formula & symmetry & theory & computed energy band gap [eV] & expt. \\
\hline
indium monochloride & P6$_{3}$mc & GW (G0W0 from r2SCAN) & 3.62 & - \\
B2 K3 O12 Ta3 & P-62m & HSE06 hybrid DFT & 4.23 & band gap 4.2 eV (powder) \\
Ca1 Pb1 Te2 & P4/mmm & HSE06 hybrid DFT & 1.39 & - \\
KReO4(CO2) & I-4 & r2SCAN meta-GGA & 5.11 & - \\
AsTe2O6F & Pmn21 & G0W0 with spin-orbit coupling & 5.15 & - \\
Ag2 Ca1 Ge1 S4 & I222 & HSE06 hybrid DFT & 1.24 & - \\
F6 Hg2 Sn1 & I4/mmm & r2SCAN meta-GGA & 0.31 & - \\
Al1 Ge1 La1 Se4 & Ama2 & HSE06 hybrid DFT & 2.25 & - \\
B2 Ba2 Mg1 O6 & R-3m & HSE06 hybrid DFT & 6.55 & - \\
Li3AuS2 & P42/mcm & HSE06 hybrid DFT & 2.66 & - \\
Ag1 Cl5 Pd1 Rb2 & P4/mmm & HSE06 hybrid DFT & 1.48 & - \\
Ba2 H3 I1 & P-3m1 & HSE06 hybrid DFT & 3.15 & - \\
Gd2 I4 O2 Sn1 & I4/mmm & r2SCAN+rVV10 & 1.19 & - \\
LuAsO4 & I41/a & DD-r2SCANH with spin-orbit coupling & 7.21 & - \\
Al1 O6 Sn2 Ta1 & R3 & an optimally tuned hybrid with spin-orbit coupling & 4.61 & - \\
Hg2PdF4 & Immm & rev-vdW-DF2 & 1.38 & - \\
Se5S & P2/c & rev-vdW-DF2 & 0.38 & - \\
MnSbO4 & I41md & r2SCAN+rVV10 & 0.00 & - \\
In1 Li1 Pb2 Se4 & C2/m & HSE06 hybrid DFT & 0.71 & - \\
K4ZrSe4 & P-43m & HSE06 hybrid DFT & 3.56 & - \\
Ca2MgN & R-3m & DFT-LDA & 0.00 & - \\
Hg1 K2 Sn1 Te4 & I-42m & HSE06 hybrid DFT & 1.27 & - \\
hexagonal boron nitride & - & HSE06 hybrid DFT & 5.52 & band gap 6.1 eV (h-BN) \\
RbNbMoO6 & R3m & HSE06 hybrid DFT & 3.37 & - \\